compound & space group & system & method & remark & result & measured \\
\hline
Y2Mg & I4/mmm & +0.75% biaxial strain in the (100) plane & r²SCAN & - & density of states within about 0.2 eV of the Fermi level 1.325 states/eV per atom; mean Fermi velocity 2.145 10⁵ m/s; energy relative to the unstrained cell 0.708 meV/atom; mean in-plane stress, positive in tension 0.461 GPa & - \\
Ga6NP4As & P3m1 & - & MACE-MPA-0 (machine-learned potential) & - & volume 19.9 Å³/atom & - \\
C4H9NO2Se & P-1 & +1% uniaxial strain along [010], other dimensions held & r2SCAN+D3(BJ) & - & energy relative to the unstrained cell 0.184 meV/atom; uniaxial stress, positive in tension 0.569 GPa & - \\
LiLuSSe & C2/m & - & GGA-PBEsol & - & calculated smallest direct gap 1.738 eV & - \\
antimony trisulfide (Sb2S3) & - & free-standing 2D crystal, +1.6% uniaxial strain along a shortest lattice vector & GGA-PBEsol & - & electron affinity 4.39 eV & - \\
ordered CsLaTe0.5Se1.5 & P3m1 & - & HSE & - & calculated band gap 2.36 eV & - \\
Ga2ZnGd9 & Cmmm & - & GGA-PBEsol & - & longitudinal speed of sound in a polycrystal 2.967 km/s; transverse speed of sound in a polycrystal 1.705 km/s; elastic Debye temperature 188.6 K & - \\
Ga2Cu5ZnCa4 & Amm2 & - & PET-OMAD-S (machine-learned potential) & - & bulk modulus 63 GPa & - \\
RhGa & P213 & - & optPBE-vdW & - & calculated band gap 0.00 eV & - \\
CrV2Tl3O6 & C2/m & - & PBE+U & - & formation energy -1.77 eV/atom & - \\
SnSrCs2GeSe4 & Cm & - & mBJ & doubtful & hole mass (harmonic mean over directions) 0.685 m_e & - \\
ordered Hf1.5Ti1.5Ni2Zn & I4mm & I4mm order with 44% unlike pairs & PET-OMat-S (machine-learned potential) & - & volume 15.5 Å³/atom & - \\
In8W & I4/mmm & - & r²SCAN & - & density 8.686 g/cm³; mean distance to the nearest neighbour 3.044 Å; lattice constant a 10.14 Å; lattice constant c 4.095 Å; mean distance from the In site to its 12 nearest neighbours 3.246 Å & - \\
Cu4O3 & I4_1/amd & -0.8% biaxial strain in the (110) plane & HISS & - & magnetic moment 0.29 μB/atom & - \\
InCuPd2 & P4/mmm & +2% biaxial strain in the (110) plane & r2SCAN+SOC & - & density of states within about 0.2 eV of the Fermi level 0.222 states/eV per atom; mean Fermi velocity 5.901 10⁵ m/s & - \\
V6AgAu & Pm-3 & - & PBEsol+DMFT & - & largest lasting moment of a d shell in the paramagnet 0.551 μB; largest instantaneous moment of a d shell 2.012 μB; mass enhancement of the quasiparticles 1.540 & - \\
AlB3P3As & Cm & - & PET-OMat-S (machine-learned potential) & - & volume 14.5 Å³/atom & - \\
NiPt3O8 & P-3m1 & +0.75% biaxial strain in the (0001) plane & TASK & - & hole mass (harmonic mean over directions) 2.407 m_e & - \\
Sn3Rh7 & C2/m & - & r²SCAN & - & volume 15.5 Å³/atom & - \\
CuCo3Nb2 & R-3m & +2% biaxial strain in the (10-10) plane & WC & - & calculated band gap 0.00 eV & - \\
PtSnNbS6 & R3 & - & HSE & - & density of states within about 0.2 eV of the Fermi level 0.299 states/eV per atom & - \\
Zn4Cu2La3 & C2/m & - & r²SCAN & - & lattice constant a 10.81 Å; lattice constant b 4.505 Å; lattice constant c 8.691 Å; density 6.787 g/cm³; mean distance to the nearest neighbour 2.786 Å; β of the conventional cell 111.4 ° & - \\
ordered Al0.5Ga0.5N & P3m1 & - & PET-OMAD-S (machine-learned potential) & - & formation energy -1.05 eV/atom & - \\
ScMnCu2 & P4/mmm & - & GGA-PBEsol & - & volume 13.7 Å³/atom & - \\
ordered Mg0.5Cd0.5SiAs2 & I-4 & - & r2SCANh & - & volume 23.5 Å³/atom & - \\
L12 SnPd3 & - & -3% biaxial strain in the (001) plane & LAK & - & volume 16.9 Å³/atom & unstrained SnPd3 (Pm-3m): volume 15.61 Å³/atom (diffraction) \\
ScK3H2F4 & C2/m & - & B3PW91 & - & calculated band gap 5.67 eV & - \\
thiophosphoryl fluoride (PSF3) & Pmn2_1 & - & rev-vdW-DF2 & - & calculated band gap 4.12 eV & - \\
SnTi2Ca2O8 & C2/m & - & DFT-LDA & - & hole mass (harmonic mean over directions) 2.563 m_e & - \\
Hg2ZnSTe2 & I-4m2 & - & optPBE-vdW & - & formation energy -0.21 eV/atom & - \\
CaSiS3 & Pm-3m & - & r²SCAN & - & density of states within about 0.2 eV of the Fermi level 0.360 states/eV per atom; shear modulus (Hill average) 42.94 GPa; Young's modulus (Hill average) 108.8 GPa; elastic constant C11 129.1 GPa; elastic constant C12 52.27 GPa; elastic constant C44 46.26 GPa & - \\
Pt5Si2 & C2/c & - & r²SCAN & - & formation energy -0.54 eV/atom & - \\